1. chalcopyrite silver indium ditelluride, P = 1 GPa: hybrid DFT (HSE06) calculated smallest direct gap 1.036 eV; vs expt.: AgInTe2 (I-42d) at ambient pressure: smallest direct gap 1.12 eV (300 K, absorption)
2. PbCdSnS3 (P3m1): hybrid DFT (HSE06) calculated smallest direct gap 0.933 eV
3. gallium monosulfide (Pnnm), -1% strain applied along the [100] axis: hybrid DFT (HSE06) calculated smallest direct gap 2.949 eV; vs expt.: unstrained GaS (P63/mmc): smallest direct gap 2.92 eV (modulated reflectance at room temperature)
4. Na2TlInBr4 (P2/m), -1.5% strain applied along the [100] axis: hybrid DFT (HSE06) calculated smallest direct gap 3.432 eV, energy relative to the unstrained cell 0.367 meV/atom, uniaxial stress, positive in tension -0.240 GPa
5. GaInAsSb (P3m1): PBE0+SOC (remark: doubtful: the k-mesh, or the interpolation on it, may be too coarse) calculated smallest direct gap 0.738 eV
6. HgGeF6 (R-3): DD-r2SCANH calculated smallest direct gap 7.736 eV
7. InP2O4Br (P4/mmm): hybrid DFT (HSE06) (remark: doubtful) calculated smallest direct gap 0.952 eV
8. Ba2LaTaO6 (P21/c): optB86b-vdW calculated smallest direct gap 3.744 eV
9. LaS2 (C2/m): hybrid DFT (HSE06) calculated smallest direct gap 3.430 eV
10. ScInGaN3 (P3m1), +1.5% strain applied along the [0001] axis: TM calculated smallest direct gap 1.583 eV
11. Li2HgSiS3Se (Cm): B1WC calculated smallest direct gap 2.833 eV
12. BaSrMgAs2 (Cmc21): SG4 calculated smallest direct gap 1.041 eV
13. RuAsSe (P21/c): DFT-PBEsol calculated smallest direct gap 0.978 eV
14. Rb2AcYS4 (P2/m), at the lattice parameters of Rb2AcYSe4: hybrid DFT (HSE06) calculated smallest direct gap 3.592 eV
15. mercury(II) selenide (Pnma): HSE06+D3(BJ) calculated smallest direct gap 0.841 eV; vs expt.: HgSe (F-43m): band gap 0.0 eV (zero-gap material)
16. PtTi2S3Se3 (P3m1), at the lattice parameters of PtZr2S3Se3: SCAN+rVV10 calculated smallest direct gap 0.305 eV
17. Zn5S2Se3 (Imm2), +2.4% strain applied along the [010] axis: AM05 calculated smallest direct gap 1.441 eV; vs expt.: ZnS0.4Se0.6 (alloy, F-43m): band gap 2.83 eV (film, optical transmittance)
18. CaMgSe2 (P4/mmm), -0.5% biaxial strain parallel to (100): B3LYP calculated smallest direct gap 2.692 eV
19. beta-platinic oxide (Pnnm), under uniaxial strain of -4.5% in the [001] direction, other dimensions fixed: hybrid DFT (HSE06) calculated smallest direct gap 2.395 eV, energy relative to the unstrained cell 38.82 meV/atom, uniaxial stress, positive in tension -25.70 GPa
20. Al3P2As (Imm2), P = 1 GPa: hybrid DFT (HSE06) calculated smallest direct gap 2.273 eV
21. RbLaO2 (R-3m), at the lattice parameters of KLaO2: DFT-PBEsol calculated smallest direct gap 3.198 eV
22. NiSnSeS2 (C2/m): r2SCAN+rVV10 calculated smallest direct gap 1.052 eV
23. Be3ZnSe4 (P-43m), P = 5 GPa: optB88-vdW calculated smallest direct gap 2.715 eV
24. copper diphosphide (P21/c): hybrid DFT (HSE06) calculated smallest direct gap 1.588 eV